formula	symmetry	lab value	functional	result
Ag2Mn3Cl8	R-3m	-	r2SCAN+U	Bader volume averaged over Ag sites 21.5 Å³; Bader volume averaged over Mn sites 11.3 Å³; Bader volume averaged over Cl sites 28.2 Å³
C10H26Cl2N6NiO8	P-1	-	r2SCAN+rVV10	NN H–Cl separation 2.12 Å
SiSe2F5	C2/m	-	r2SCAN+rVV10	C11 41.6 GPa; C12 21.8 GPa; C13 30.8 GPa; C22 198 GPa; C23 18.5 GPa; C33 37.1 GPa
C11H11NO5	P-1	-	r2SCAN+rVV10	electron density-of-states effective mass 8.7 m_e; electron effective density of states (Nc) at room temperature 6.5e+20 cm⁻³; splitting between the lowest and second-lowest conduction bands 0.07 eV; effective hole mass 12 m_e; DOS effective mass m*_DOS (holes) 13 m_e; effective density of states in the valence band at room temperature 1.2e+21 cm⁻³
Ca2Zn2Ge	C2/m	-	r2SCAN meta-GGA	ρλ product along the least favorable axis 64.6 ×10⁻¹⁶ Ω m²
AcCrO4	I41/amd	-	r2SCAN+U	electron density-of-states effective mass 12 m_e; electron effective density of states (Nc) at room temperature 1e+21 cm⁻³; energy difference from the first conduction band to the next with the same spin 0.82 eV; effective hole mass 5.1 m_e; DOS effective mass m*_DOS (holes) 4.4 m_e; effective density of states in the valence band at room temperature 2.3e+20 cm⁻³
SrMg5Zn3	Cmcm	-	r2SCAN meta-GGA	NN Mg–Zn separation 2.65 Å; NN Sr–Zn separation 3.51 Å
Ra2BiIrO6	Fm-3m	-	r2SCAN meta-GGA	CIELAB lightness 59; a* coordinate in CIELAB color space -1; CIE b* -7; chroma (C*ab) 7
Rb2SrMnI6	R-3	-	HSE06 hybrid DFT	theoretical band gap 4.35 eV
gamma-copper pyrovanadate	-	bulk modulus 67 GPa (give or take 8, at room temperature, by x-ray diffraction under pressure, on a single crystal)	r2SCAN meta-GGA	∂Eg/∂p -3.7 meV/GPa; theoretical volume deformation potential of the band gap aV 0.26 eV; theoretical derivative of the smallest direct gap with respect to ln V -0.53 eV; d ln μ/d ln V of the magnetic moment μ 0.04; inverse volume compressibility 69.9 GPa
Zr4PtC2	Cmcm	-	r2SCAN meta-GGA	C11 325 GPa; C12 130 GPa; C13 103 GPa; C22 299 GPa; C23 119 GPa; C33 290 GPa
ordered La3AsSe0.5S1.5	C2/m	-	r2SCAN+rVV10	CIELAB lightness 48; a* coordinate in CIELAB color space -12; CIE b* -14; chroma (C*ab) 19